First-principles data

| Compound | Space group | System | Method | Remark | Result | measured |
|---|---|---|---|---|---|---|
| Ga3P2Sb | P3m1 | -1% biaxial strain in the (0001) plane | r²SCAN | - | calculated minimum vertical band gap 0.149 eV | Ga3P2Sb (alloy, F-43m): band gap 1.7 eV (film, spectroscopic ellipsometry) |
| 2H-WSe$_{2}$ | P6$_{3}$/mmc | -2% biaxial strain in the (0001) plane | optB88-vdW | - | volume 20.7 A^3/atom | unstrained WSe2 (P63/mmc): volume 20.26 Å³/atom (diffraction) |
| orthorhombic Ba$_{3}$Al$_{2}$Si$_{2}$ | Immm | -3% biaxial strain in the (100) plane | r²SCAN | - | longest Ba bond length in the first coordination shell 3.593 Å; lattice strain Δd/d$_{0}$ of the (100) planes 1.151 % | - |
| hexagonal KAs$_{4}$O$_{6}$I | P6/mmm | - | GGA-PBEsol | - | compression modulus 37 GPa | - |
| trigonal HgZnS$_{2}$ | P3m1 | - | LDA | - | volume 21.5 A^3/atom | - |
| trigonal MgHgZn$_{2}$S$_{4}$ | P3m1 | P3m1 order with 10% unlike pairs | SevenNet-l3i5 (machine-learned potential) | - | volume 22.6 A^3/atom | - |
| K2PbHfO4 | P-3m1 | - | GGA-PBEsol | - | calculated density 5.940 g/cm³; average distance from each atom to its closest neighbor 2.299 Å; a-axis lattice constant 3.464 Å; c 14.20 Å; average K-site bond length (2 nearest neighbors) 2.525 Å | - |
| rutile VO$_{2}$ | - | - | SevenNet-l3i5 (machine-learned potential) | doubtful: it relaxed to a cell whose proportions differ from the given one's by over 8% | elastic Debye temperature θ$_{D}$ 679.3 K | VO2 (semiconducting (low-temperature), P21/c): Debye temperature 750 K (150 to 300 K, calorimetric, heat capacity) |